Simulation summary

## Ag3CuAl2 (P3m1)
r²SCAN results
lattice constant a: 2.862 Å
lattice constant c: 13.44 Å
density: 7.686 g/cm³
mean distance to the nearest neighbour: 2.741 Å

## CdI2-type SiS2 (P-3m1), +2.25% uniaxial strain along [11-20]
r²SCAN+D3(BJ) results
lattice constant a: 3.279 Å
lattice constant c: 5.818 Å
density: 2.789 g/cm³
mean distance to the nearest neighbour: 2.284 Å
shortest distance from S to its first shell of neighbours: 2.284 Å
longest distance from S to its first shell of neighbours: 2.322 Å
measured: unstrained SiS2 (Ibam): density = 2020 kg/m³ (298 K)

## YTlSe2 (P63/mmc), ε_biax = -2% in the (0001) plane
r²SCAN results
lattice constant a: 4.076 Å
lattice constant c: 15.77 Å
density: 6.603 g/cm³
mean distance to the nearest neighbour: 2.970 Å
shortest distance from Y to its first shell of neighbours: 2.858 Å
longest distance from Y to its first shell of neighbours: 2.858 Å
measured: unstrained YTlSe2 (monoclinic): density = 6.34 g/cm³ (X-ray)

## SrSiO3 (Pm-3m), at 10 gigapascals
r²SCAN results
lattice constant a: 3.609 Å
density: 5.782 g/cm³
mean distance to the nearest neighbour: 1.954 Å
shortest distance from Sr to its first shell of neighbours: 2.552 Å
longest distance from Sr to its first shell of neighbours: 2.552 Å
change in volume: -3.923 %
measured: SrSiO3 (monoclinic, C2/c) at ambient pressure: density = 3.65 g/cm³

## LaNi2As2 (I4/mmm), ε_biax = -0.75% in the (001) plane
r²SCAN results
lattice constant a: 4.083 Å
lattice constant c: 10.41 Å
density: 7.772 g/cm³
mean distance to the nearest neighbour: 2.525 Å
shortest distance from Ni to its first shell of neighbours: 2.350 Å
longest distance from Ni to its first shell of neighbours: 2.350 Å
measured: unstrained LaNi2As2 (tetragonal ThCr2Si2-type, I4/mmm): c = 9.93 Å (diffraction)

## Mg2SnSiN4 (I-42m)
r²SCAN results
lattice constant a: 4.512 Å
lattice constant c: 9.473 Å
density: 4.330 g/cm³
mean distance to the nearest neighbour: 1.880 Å
shortest distance from Si to its first shell of neighbours: 1.766 Å
longest distance from Si to its first shell of neighbours: 1.766 Å

## Sr2La2O2S3 (C2/m)
r²SCAN results
lattice constant a: 13.65 Å
lattice constant b: 4.140 Å
lattice constant c: 10.56 Å
density: 4.233 g/cm³
mean distance to the nearest neighbour: 2.483 Å
β of the conventional cell: 130.2 °

## CaPdAl6 (P4/mmm), -0.8% biaxial strain in the (001) plane
r²SCAN results
lattice constant a: 4.201 Å
lattice constant c: 8.683 Å
density: 3.342 g/cm³
mean distance to the nearest neighbour: 2.637 Å
shortest distance from Pd to its first shell of neighbours: 2.553 Å
longest distance from Pd to its first shell of neighbours: 2.553 Å

## CV2 (P-3m1), +3% [0001] uniaxial strain
r²SCAN results
lattice constant a: 2.863 Å
lattice constant c: 4.637 Å
density: 5.746 g/cm³
mean distance to the nearest neighbour: 2.024 Å
shortest distance from V to its first shell of neighbours: 2.024 Å
longest distance from V to its first shell of neighbours: 2.024 Å
measured: unstrained CV2 (Mo2C type, P-3m1): density = 5.75 g/cm³ (x-ray); unstrained CV2 (Mo2C type, pseudohexagonal, P-3m1): a = 2.906, c = 4.597 Å

## rutile HfO2, ε_biax = -1% in the (001) plane
r²SCAN results
lattice constant a: 4.768 Å
lattice constant c: 3.227 Å
density: 9.526 g/cm³
mean distance to the nearest neighbour: 2.060 Å
shortest distance from O to its first shell of neighbours: 2.060 Å
longest distance from O to its first shell of neighbours: 2.079 Å
measured: unstrained HfO2 (phase not stated): density = 10.108 g/cm³ (X-ray diffraction)

## AlB2-type ZrB2
r²SCAN results
lattice constant a: 3.168 Å
lattice constant c: 3.551 Å
density: 6.073 g/cm³
mean distance to the nearest neighbour: 2.069 Å
measured: a = 3.169, c = 3.532 Å (C32), density = 6.09 g/cm³ (hexagonal, from X-rays)

## KNa3Se2 (P-4m2)
r²SCAN results
lattice constant a: 4.972 Å
lattice constant c: 7.041 Å
density: 2.538 g/cm³
mean distance to the nearest neighbour: 3.021 Å

## SnSi6C (P3m1)
r²SCAN results
lattice constant a: 3.751 Å
lattice constant c: 12.63 Å
density: 3.229 g/cm³
mean distance to the nearest neighbour: 2.281 Å

## K2CaPbO4 (P2/m)
r²SCAN results
lattice constant a: 5.912 Å
lattice constant b: 3.456 Å
lattice constant c: 6.463 Å
density: 5.140 g/cm³
mean distance to the nearest neighbour: 2.357 Å
β of the conventional cell: 107.7 °

## MgZr2Rh (P4mm), +1.5% [110] uniaxial strain
r²SCAN results
lattice constant a: 3.271 Å
lattice constant c: 7.394 Å
density: 6.501 g/cm³
mean distance to the nearest neighbour: 2.838 Å
shortest distance from Zr to its first shell of neighbours: 2.736 Å
longest distance from Zr to its first shell of neighbours: 3.807 Å

## RbAsS2 (Cc), ε_biax = +1% in the (010) plane
r²SCAN results
lattice constant a: 13.26 Å
lattice constant b: 6.567 Å
lattice constant c: 6.305 Å
density: 2.846 g/cm³
mean distance to the nearest neighbour: 2.474 Å
shortest distance from Rb to its first shell of neighbours: 3.254 Å

## AlB3P2As2 (Cmm2)
r²SCAN results
lattice constant a: 6.920 Å
lattice constant b: 6.984 Å
lattice constant c: 4.923 Å
density: 3.785 g/cm³
mean distance to the nearest neighbour: 2.090 Å
mean distance from P to its 4 nearest neighbours: 2.099 Å

## Ag2HgGeS2Te2 (C2)
PBEsol results
lattice constant a: 13.16 Å
lattice constant b: 5.923 Å
lattice constant c: 5.958 Å
density: 6.392 g/cm³
mean distance to the nearest neighbour: 2.450 Å
β of the conventional cell: 115.2 °

## SnGe4Si (P3m1)
r²SCAN results
lattice constant a: 4.087 Å
lattice constant c: 10.05 Å
density: 4.993 g/cm³
mean distance to the nearest neighbour: 2.462 Å

## PtRhB2 (I-4m2), at 4.5 gigapascals
r²SCAN results
lattice constant a: 3.767 Å
lattice constant c: 7.364 Å
density: 10.16 g/cm³
mean distance to the nearest neighbour: 1.915 Å

## W2Nb (Cmcm)
r²SCAN results
lattice constant a: 3.201 Å
lattice constant b: 13.64 Å
lattice constant c: 4.534 Å
density: 15.45 g/cm³
mean distance to the nearest neighbour: 2.738 Å
shortest distance from Nb to its first shell of neighbours: 2.775 Å

## CdSc3N (Pm-3m)
r²SCAN results
lattice constant a: 4.455 Å
density: 4.909 g/cm³
mean distance to the nearest neighbour: 2.412 Å

## Ba2SrCaO4 (P2/m)
r²SCAN results
lattice constant a: 6.422 Å
lattice constant b: 3.711 Å
lattice constant c: 6.491 Å
density: 5.301 g/cm³
mean distance to the nearest neighbour: 2.579 Å
β of the conventional cell: 109.2 °

## NbRhSn (F-43m)
r²SCAN results
lattice constant a: 6.169 Å
density: 8.899 g/cm³
mean distance to the nearest neighbour: 2.671 Å
measured: a = 6.132 Å (diffraction), density = 9.06 g/cm³ (AgAsMg type, powder, X-ray density)

## YRhC2 (Amm2), -1% uniaxial strain along [010]
r²SCAN results
lattice constant a: 3.526 Å
lattice constant b: 4.619 Å
lattice constant c: 6.538 Å
density: 6.732 g/cm³
mean distance to the nearest neighbour: 1.859 Å
shortest distance from Rh to its first shell of neighbours: 2.059 Å

## Ga7P3As2Sb2 (R3m)
r²SCAN results
lattice constant a: 4.037 Å
lattice constant c: 69.35 Å
density: 4.958 g/cm³
mean distance to the nearest neighbour: 2.433 Å

## Cd3HgS3Te (Pmm2)
r²SCAN results
lattice constant a: 4.302 Å
lattice constant b: 4.307 Å
lattice constant c: 11.98 Å
density: 5.699 g/cm³
mean distance to the nearest neighbour: 2.595 Å

## ScRu2P2 (I4/mmm)
r²SCAN results
lattice constant a: 3.989 Å
lattice constant c: 9.223 Å
density: 6.992 g/cm³
mean distance to the nearest neighbour: 2.434 Å

## Na2ScO6Cl (R-3)
HSE06 results
lattice constant a: 5.210 Å
lattice constant c: 12.69 Å
density: 3.715 g/cm³
mean distance to the nearest neighbour: 1.829 Å

## Al4NP2As (Pmm2), -1% [001] uniaxial strain
r²SCAN results
lattice constant a: 3.741 Å
lattice constant b: 3.744 Å
lattice constant c: 10.19 Å
density: 3.012 g/cm³
mean distance to the nearest neighbour: 2.230 Å
shortest distance from As to its first shell of neighbours: 2.387 Å

## orthorhombic CuGeO3 (Pmma)
r²SCAN+D3(BJ) results
remark: not the ground state; doubtful: two programs disagree under rVV10
lattice constant a: 8.249 Å
lattice constant b: 2.937 Å
lattice constant c: 4.844 Å
mean distance from Ge to its 4 nearest neighbours: 1.760 Å
measured: a = 4.81, b = 8.47, c = 2.941 Å (orthorhombic uniform (undistorted) phase, 300 K, Pbmm setting, diffraction, on the paper's own axes)

## Li4OBr2 (I4/mmm)
HSE06 results
lattice constant a: 3.900 Å
lattice constant c: 13.84 Å
density: 3.212 g/cm³
mean distance to the nearest neighbour: 2.151 Å
shortest distance from Li to its first shell of neighbours: 1.875 Å
longest distance from Li to its first shell of neighbours: 1.950 Å